Computed values

HSE06 gives CoAgCu4 (space group Amm2) (1 + 1 superlattice) a calculated band gap of 0.00 eV.

HSE06 gives SrNiPtGe (space group #10) (1 + 1 superlattice) a calculated band gap of 0.00 eV.

HSE06 gives YLuGe₂ (space group #57) (2 + 2 superlattice) a calculated band gap of 0.00 eV.

DD-r2SCANH predicts that Ca2Sn4Se3S3 (space group P2/m) (1 + 1 superlattice) has a calculated band gap of 0.89 eV.

LDA predicts that CrMnAsP (space group #6) (1 + 1 superlattice) has a calculated band gap of 0.00 eV.

PBEsol+DMFT gives Y2Ni2Au (space group Cmmm) a calculated band gap of 0.00 eV.

PBEsol+DMFT predicts that AgRuRh2Co2 (space group Pmm2) (1 + 1 superlattice) has a calculated band gap of 0.00 eV.

PBEsol predicts that Co2Cu2NiAg (space group Cm) (2 + 2 superlattice) has a calculated band gap of 0.00 eV.

TASK gives Cu₄InSb (space group #216) a calculated band gap of 0.00 eV.

WC predicts that ScTaN₂ (space group #160) has a calculated band gap of 0.00 eV.

HSE06 predicts that EuHCl (europium hydride chloride) (space group #129) has a calculated band gap of 1.79 eV.

rSCAN gives Fe₂PtPdSiGe (space group #99) (1 + 1 superlattice) a calculated band gap of 0.00 eV.

LDA gives a sheet of TaNbCSe2 (two layers, turned 180°, Se over Nb) a calculated band gap of 0.00 eV.

HSE12s gives Mg₄Ru₂CuAg (space group #123) (3 + 3 superlattice) a calculated band gap of 0.00 eV.

HSE06 predicts that ZnCdS₂ (space group #123) (3 + 3 superlattice) has a calculated band gap of 0.73 eV.

GW (G0W0@r2SCAN) predicts that NaSrSb (space group #216) has a calculated band gap of 2.57 eV.

r2SCAN gives TaRuSi (space group P-6m2) a calculated band gap of 0.00 eV. In experiments on TaRuSi (Ima2), the band gap is 0 eV (a metal, no gap).

LDA predicts that PdNiGe (space group #129) has a calculated band gap of 0.00 eV.

MS0 gives Zn₂TeSe (space group #122) a calculated band gap of 1.48 eV. Experiment gives ZnSe0.5Te0.5 (alloy, F-43m) a band gap of 2.12 eV.

r2SCAN predicts that Ga₂AlBP₃Sb (space group #156) (1 + 1 superlattice) has a calculated band gap of 0.00 eV.

PBEsol+DMFT gives TiVMo₂Se₄Te₄ (space group #156) (1 + 1 superlattice) a calculated band gap of 0.00 eV.

HSE12 predicts that wurtzite mercury telluride (space group #186) has a calculated band gap of 0.26 eV. In experiments on HgTe (F-43m), the band gap is 0.0 eV (300 K).

GW (G0W0@r2SCAN) predicts that Cd₃MgSe₂S₂ (space group #160) (2 + 2 superlattice) has a calculated band gap of 2.05 eV.

PBEsol predicts that YSi₃ (space group #63) has a calculated band gap of 0.00 eV.